How well do first-principles methods describe C16H12O2 (P21/c)?

Volume
- expt.: 9.81 Å³/atom (100 K, diffraction)
- expt.: 9.80 Å³/atom (293 K, diffraction)
- expt.: 9.68 Å³/atom (296 K, diffraction)
- calculated, SevenNet-l3i5+D3(BJ) (machine-learned potential): 9.349 Å³/atom
- calculated, HSE06+D3: 9.706 Å³/atom
- calculated, rVV10: 9.551 Å³/atom